Calculated properties

Q: What does PBEsol give for AlB2AsPSb in Cm, monoclinic?
A: The mean atomic volume is 17.3 A^3/atom.

Task: estimate the MACE-MPA-0 (machine-learned potential) result for NbZrO4 in C2/m, monoclinic.
Answer: mean atomic volume 14.5 A^3/atom

Q: What does PBEsol give for AlPtW5Ti in Pmm2, orthorhombic?
A: The mean atomic volume is 15.3 A^3/atom.

Q: What does HSE06 give for Cd3STe2 in P3m1, trigonal?
A: The mean atomic volume is 31.9 A^3/atom.

Q: What does r2SCAN give for SnPd5Mg6 in Immm, orthorhombic?
A: The mean atomic volume is 16.7 A^3/atom.

Q: What does PBEsol give for Ge2Si3C3 in Pm, monoclinic?
A: The mean atomic volume is 13.0 A^3/atom.

Q: What does r2SCAN give for PtCu3Ag3 in Cmcm, orthorhombic?
A: The mean atomic volume is 14.5 A^3/atom.

Task: estimate the PBEsol result for HoH2O2Cl in P21/m, monoclinic.
Answer: mean atomic volume 11.4 A^3/atom
In the lab, it shows a volume of 11.86 Å³/atom (140 K, diffraction).

Task: estimate the PET-OMAD-S (machine-learned potential) result for Al2NbZr3C2 in P3m1, trigonal.
Answer: mean atomic volume 16.2 A^3/atom

Q: What does PBEsol give for IrSr4S6 in R-3c, rhombohedral?
A: The mean atomic volume is 23.0 A^3/atom.

Q: What does HSE06 give for TiNi6SiGe3 in P-6m2, hexagonal?
A: The mean atomic volume is 12.4 A^3/atom.

Task: estimate the PBEsol result for Bi2IrSc4 in I4/mcm, tetragonal.
Answer: mean atomic volume 23.6 A^3/atom

Q: What does LDA give for NpPd2Ge2 in I4/mmm?
A: The mean atomic volume is 17.2 A^3/atom.

Task: estimate the PET-OMAD-S (machine-learned potential) result for AgW6 in R-3, rhombohedral.
Answer: mean atomic volume 15.8 A^3/atom

Q: What does EAM (force field) give for Ag3CuTi4Zr4 in I4mm, tetragonal (remark: doubtful: it relaxed to a cell whose proportions differ from the given one's by over 8%)?
A: The mean atomic volume is 18.8 A^3/atom.

Q: What does GAM give for InZnN in P4/nmm, tetragonal?
A: The mean atomic volume is 15.9 A^3/atom.

Task: estimate the PBEsol result for AlGaN2 in P3m1.
Answer: mean atomic volume 10.9 A^3/atom

Q: What does PBEsol give for MgHgCd6S4Se4 in Pm?
A: The mean atomic volume is 26.1 A^3/atom.

Q: What does PBEsol give for Sc2Se in Pnma, orthorhombic?
A: The mean atomic volume is 19.7 A^3/atom.

Q: What does MACE-MPA-0 (machine-learned potential) give for CdNaPS4 in I-4, tetragonal?
A: The mean atomic volume is 26.9 A^3/atom.

Task: estimate the PBEsol result for Ga3YN4 in Pmm2, orthorhombic.
Answer: mean atomic volume 12.8 A^3/atom

Task: estimate the PET-MAD-S 1.6 (machine-learned potential) result for TaRuSi in Pnma.
Answer: mean atomic volume 14.5 A^3/atom

Q: What does mBEEF give for HgCd2S2Se in Cmc21, orthorhombic?
A: The mean atomic volume is 27.1 A^3/atom.

Q: What does PBEsol give for Al3NiPtRu in P4mm, tetragonal?
A: The mean atomic volume is 13.1 A^3/atom.